Calculated properties

* CaAuMnSi2 in I-4m2, No. 119: optB88-vdW volume 18.0 Å³/atom
* Mo2ZrCN2 in P3m1: TPSS density of states within about 0.2 eV of the Fermi level 0.503 states/eV per atom
* BeTe in F-43m, -0.5% uniaxial strain along [001]: vdW-DF3-opt2 energy relative to the unstrained cell 0.206 meV/atom, uniaxial stress, positive in tension -0.389 GPa
* Cd2ZrO4 in Imma: PBEsol mean electron mass 0.30 m_e
* InGaMo2O8 in P-3m1, No. 164: PBEsol (remark: without LO-TO splitting) top optical phonon 980 cm-1
* Ti2Si in Immm: mBEEF (remark: doubtful: it includes the strain energy of another functional's geometry) energy of formation -0.45 eV/atom
* Ni2CuSn in I4/mmm, No. 139: PET-OMat-S (machine-learned potential) lowest optical phonon at the zone centre (negative if imaginary) 143.1 cm⁻¹
* In3NbO4 in Imm2, No. 44: SCAN+rVV10 energy of formation -1.76 eV/atom
* AgZn5 in P-62m: MACE-MPA-0 (machine-learned potential) shear modulus (Hill average) 21.90 GPa, Young's modulus (Hill average) 59.64 GPa, elastic constant C11 101.2 GPa, elastic constant C12 54.60 GPa, elastic constant C13 62.08 GPa, elastic constant C33 85.98 GPa
* Sr2LiO2Br in R-3m, No. 166: r2SCAN volume 22.0 Å³/atom
* MgCdSe2 in P-4m2, No. 115, (100)-plane biaxial strain: +1.5%: r2SCAN static permittivity 8.3
* Ti3Al in Pmmn, No. 59: r²SCAN+D3(BJ)+SOC volume 16.3 Å³/atom; vs lab value: Ti3Al (P63/mmc): volume 16.72 Å³/atom (300 K, diffraction)
* GaAl2N3 in Imm2, No. 44: PET-OMAD-S (machine-learned potential) bulk modulus 190 GPa
* RhBr3 in C2/m, at 1 GPa: HLE17 computed band gap 1.50 eV
* MgAu5Al in P4/mmm: r2SCAN lattice constant a 4.224 Å, lattice constant c 6.973 Å, density 13.83 g/cm³, mean distance to the nearest neighbour 2.679 Å
* PbSb2O6 in C2/m, No. 12: MACE-MPA-0 (machine-learned potential) bulk modulus 86 GPa
* TiAg3 in P63/mmc, -1% biaxial strain in the (0001) plane: MACE-MPA-0 (machine-learned potential) energy relative to the unstrained cell 1.851 meV/atom, mean in-plane stress, positive in tension -1.748 GPa
* BaIr2O6 in P-31m, No. 162: PBEsol elastic constant C33 88.82 GPa, elastic constant C44 29.76 GPa, Poisson's ratio (Hill average) 0.350, longitudinal speed of sound in a polycrystal 4.224 km/s, transverse speed of sound in a polycrystal 2.030 km/s, elastic Debye temperature 276.7 K
* B2 TiCo in Pm-3m, No. 221: r2SCAN volume 13.3 Å³/atom
* KLiCdS2 in I-4m2, No. 119: PBEsol lowest optical phonon at the zone centre (negative if imaginary) 58.73 cm⁻¹, mean electronic relative permittivity 4.635, long-wavelength refractive index (mean over directions) 2.153
* double perovskite MgLa2GeO6, 5 GPa: r2SCAN lowest optical phonon at the zone centre (negative if imaginary) 44.43 cm⁻¹
* Hf2ZrIn3 in Cmmm, No. 65: rev-vdW-DF2 density of states within about 0.2 eV of the Fermi level 0.631 states/eV per atom
* CaCd2ZnTe4 in R3m: r²SCAN+SOC volume 35.5 Å³/atom
* AlBN2 in R3m, No. 160, uniaxial strain ∥ [0001]: +0.75%: PET-OMat-S (machine-learned potential) volume 8.3 Å³/atom